Computed values

Ta3W2Ti (Cmm2, No. 35)
functional: HISS
computed band gap: 0.00 eV

HfZr3C4 (Pm-3m, No. 221)
functional: DFT-LDA
volume: 12.3 Å³/atom

Ag3AlGa2O6 (C2/m, No. 12)
functional: DFT (PBEsol)
volume: 10.9 Å³/atom

K3BiTe4 (I-43m, No. 217)
functional: r2SCAN meta-GGA
formation energy: -0.76 eV/atom

Pd2Tl3 (P-3m1, No. 164)
functional: r2SCAN meta-GGA
lowest optical phonon at the zone centre (negative if imaginary): 57.30 cm⁻¹

Ge2Sn5Si (Cmm2)
functional: r2SCAN meta-GGA
mean distance from Sn to its 4 nearest neighbours: 2.748 Å

Sr3Al2MoO9 (P-3m1, No. 164)
functional: r2SCAN meta-GGA
lattice constant a: 5.422 Å
lattice constant c: 6.670 Å
density: 5.443 g/cm³
mean distance to the nearest neighbour: 2.042 Å
mean distance from Sr to its 12 nearest neighbours: 2.716 Å

Ga7P2As5 (R3m, No. 160)
functional: HISS
computed smallest direct gap: 2.161 eV
hole mass (harmonic mean over directions): 0.183 m_e

lutetium tantalate (LuTaO4) (I4_1/a, No. 88)
functional: GAM
mean electronic relative permittivity: 4.447
long-wavelength refractive index (mean over directions): 2.109
birefringence (extraordinary less ordinary index): -0.059
measured: LuTaO4 (M'-type fergusonite, P2/a, P2/c): electronic permittivity = 4.18 (ceramic, 300 K, infrared reflectivity fit)

Mg2AsH (R-3m, No. 166)
functional: r2SCAN meta-GGA
remark: without LO-TO splitting
highest zone-center phonon frequency: 727 cm-1

Cs3RbS2 (P-4m2), at 1 GPa
functional: DFT-LDA
mean electronic relative permittivity: 3.655
long-wavelength refractive index (mean over directions): 1.912
birefringence (extraordinary less ordinary index): 0.000

GaAl7Sb8 (P3m1, No. 156)
functional: DFT (PBEsol)
lowest optical phonon at the zone centre (negative if imaginary): 23.82 cm⁻¹
mean lattice thermal conductivity at 300 K: 24.78 W/(m K)
lattice thermal conductivity across the c axis at 300 K: 26.80 W/(m K)
lattice thermal conductivity along the c axis at 300 K: 20.72 W/(m K)
mean lattice thermal conductivity at 300 K with a single isotope of each element: 25.17 W/(m K)

YRu2P2 (I4/mmm)
functional: DFT (PBEsol)
lowest optical phonon at the zone centre (negative if imaginary): 114.5 cm⁻¹

MgHg3S4 (P-43m, No. 215)
functional: HSE12
mean electron effective mass: 0.14 m_e

rock-salt barium telluride, -1.5% biaxial strain in the (110) plane
functional: HSE06@PBE
computed band gap: 2.08 eV

LaPt5 (P6/mmm, No. 191)
functional: MACE-MPA-0 (machine-learned potential)
volume: 19.1 Å³/atom
measured: volume = 18.42 Å³/atom (diffraction)